First-principles data

Q: What does revTPSS give for HfRhGe (space group P-62m) (+2% uniaxial strain along [0001])?
A: The average DOS within approximately ±0.2 eV of the Fermi level is 0.588 states/eV per atom.

Q: What does GGA-PBEsol give for orthorhombic TiRhAl$_{2}$ (space group #26)?
A: The average DOS within approximately ±0.2 eV of the Fermi level is 0.837 states/eV per atom.

Task: estimate the r²SCAN result for La2PdCoSi4 (space group Amm2).
Answer: average DOS within approximately ±0.2 eV of the Fermi level 0.316 states/eV per atom

Task: estimate the LDA result for rhombohedral Hf$_{2}$Mo$_{2}$C$_{3}$N (space group #160).
Answer: average DOS within approximately ±0.2 eV of the Fermi level 0.333 states/eV per atom

Q: What does PBE+U give for cubic KAgVF$_{6}$ (space group #216) (on the lattice of KNaVF6)?
A: The average DOS within approximately ±0.2 eV of the Fermi level is 0.845 states/eV per atom, the spin polarization ratio near the Fermi energy is 99.85 % and the maximum local spin moment is 1.162 μ_B.

Q: What does GGA-PBEsol give for monoclinic AgCuAl (space group #12) (-1.5% biaxial strain in the (001) plane)?
A: The average DOS within approximately ±0.2 eV of the Fermi level is 0.250 states/eV per atom and the ⟨σ$_{∥}$⟩ (tension positive) is -1.618 GPa.

Task: estimate the r²SCAN result for SrAg2BiP (space group I4mm).
Answer: average DOS within approximately ±0.2 eV of the Fermi level 0.463 states/eV per atom

Task: estimate the r²SCAN result for hexagonal Sm (space group #194).
Answer: average DOS within approximately ±0.2 eV of the Fermi level 3.570 states/eV per atom, average Fermi velocity 1.054 10⁵ m/s, spin polarization ratio near the Fermi energy 64.55 % and maximum local spin moment 5.621 μ_B
When Sm (rhombohedral, R-3m) is measured, the ordered moment is 0.1 μB (for Sm).

Q: What does GGA-PBEsol give for tetragonal LiAu$_{2}$Sb$_{2}$ (space group #139) (at 1 GPa)?
A: The average DOS within approximately ±0.2 eV of the Fermi level is 0.302 states/eV per atom.

Q: What does GGA-PBEsol give for monoclinic ZrTi$_{2}$PdSi$_{4}$ (space group #6) (-3% uniaxial strain along [010]) (remark: doubtful: the average over energy may be far from the value at the Fermi level itself, and can even change the other way)?
A: The average DOS within approximately ±0.2 eV of the Fermi level is 0.636 states/eV per atom.

Q: What does WC give for NbWS3Te (space group P3m1)?
A: The average DOS within approximately ±0.2 eV of the Fermi level is 0.474 states/eV per atom.

Q: What does rev-vdW-DF2 give for Hf3S3Te2Se (space group P31m) (+2% uniaxial strain along [11-20], other dimensions held) (remark: doubtful)?
A: The average DOS within approximately ±0.2 eV of the Fermi level is 0.059 states/eV per atom.

Task: estimate the GGA-PBEsol result for ZrTiIr4 (space group F-43m) (at 20 GPa).
Answer: average DOS within approximately ±0.2 eV of the Fermi level 1.002 states/eV per atom

Q: What does r²SCAN give for trigonal HgSiN$_{2}$ (space group #156) (at 7.5 GPa) (remark: doubtful)?
A: The average DOS within approximately ±0.2 eV of the Fermi level is 0.053 states/eV per atom.

Q: What does GGA-PBEsol give for C15 LuFe$_{2}$ (spins alternating (001) planes)?
A: The average DOS within approximately ±0.2 eV of the Fermi level is 1.610 states/eV per atom, the maximum local spin moment is 1.401 μ_B and the energy difference E − E(FM start) is 169.9 meV per Fe atom.
In experiments on LuFe2 (Fd-3m), the ordered moment is 1.69 μB (polycrystal, for Fe, 4.2 K, 57Fe spin-echo NMR).

Q: What does MS2 give for B2 TaRu (space group #221)?
A: The average DOS within approximately ±0.2 eV of the Fermi level is 1.437 states/eV per atom and the average Fermi velocity is 3.182 10⁵ m/s.

Q: What does RPBE give for monoclinic V$_{2}$Co$_{3}$Cu$_{3}$ (space group #12) (-4.5% uniaxial strain along [001], other dimensions held)?
A: The average DOS within approximately ±0.2 eV of the Fermi level is 0.605 states/eV per atom.

Task: estimate the GGA-PBE result for orthorhombic Zr$_{2}$CSi (space group #59) (at 3 GPa).
Answer: average DOS within approximately ±0.2 eV of the Fermi level 0.271 states/eV per atom

Q: What does r²SCAN give for orthorhombic BaScInSi$_{2}$ (space group #65) (+1.2% biaxial strain in the (001) plane)?
A: The average DOS within approximately ±0.2 eV of the Fermi level is 0.441 states/eV per atom.

Task: estimate the GGA-PBEsol result for hcp Sc (space group #194) (+2.25% biaxial strain in the (10-10) plane).
Answer: average DOS within approximately ±0.2 eV of the Fermi level 2.042 states/eV per atom, average Fermi velocity 2.273 10⁵ m/s, energy difference ΔE with respect to the unstrained lattice 8.664 meV/atom and ⟨σ$_{∥}$⟩ (tension positive) 2.380 GPa

Q: What does RPBE give for cubic Fe (space group #225)?
A: The average DOS within approximately ±0.2 eV of the Fermi level is 1.771 states/eV per atom, the average Fermi velocity is 3.485 10⁵ m/s and the E − E$_{bcc}$ is 247.4 meV/atom.

Q: What does PW91 give for tetragonal RbGaCuP$_{2}$ (space group #115) (remark: doubtful)?
A: The average DOS within approximately ±0.2 eV of the Fermi level is 0.218 states/eV per atom.

Task: estimate the r²SCAN result for L10 MnGa (space group #123) (at 6 GPa).
Answer: average DOS within approximately ±0.2 eV of the Fermi level 0.403 states/eV per atom, average Fermi velocity 6.174 10⁵ m/s, spin polarization ratio near the Fermi energy -30.52 % and maximum local spin moment 2.874 μ_B

Q: What does GGA-PBEsol give for B1 InN (+1.5% uniaxial strain along [001], other dimensions held)?
A: The average DOS within approximately ±0.2 eV of the Fermi level is 0.039 states/eV per atom, the energy difference ΔE with respect to the unstrained lattice is 2.189 meV/atom and the uniaxial normal stress (compression negative) is 3.925 GPa.